Simulation summary

1. scheelite calcium tungsten oxide: r²SCAN+rVV10 compressional wave velocity v_p 4.77 km/s, transverse speed of sound 2.51 km/s, Debye temperature 354 K; vs experiment: longitudinal speed of sound 4.616 km/s (tetragonal, 293 K, Hill average of measured adiabatic single-crystal elastic constants), transverse speed of sound 2.465 km/s (tetragonal, 295 K, Hill average of measured adiabatic single-crystal elastic constants), Debye temperature 355 K
2. rhombohedral Bi [R-3m]: rVV10 compressional wave velocity v_p 2.38 km/s, transverse speed of sound 1.25 km/s, Debye temperature 120 K; vs experiment: longitudinal speed of sound 2.18 km/s (polycrystal, 293 K), transverse speed of sound 1.1 km/s (293 K, isotropic solid), Debye temperature 119 K (0 K)
3. PbTaSe2 [P-6m2]: vdW-DF2 compressional wave velocity v_p 3.06 km/s, transverse speed of sound 1.58 km/s, Debye temperature 166 K; vs experiment: Debye temperature 144 K (single crystal, calorimetric, low-temperature heat capacity)
4. rock-salt zirconium monocarbide [Fm-3m]: r²SCAN+rVV10 compressional wave velocity v_p 8.41 km/s, transverse speed of sound 5.14 km/s, Debye temperature 718 K; vs experiment: longitudinal speed of sound 8.24 km/s (298 K), Debye temperature 700 K (from elastic constants, per gram-atom basis, average or preferred value)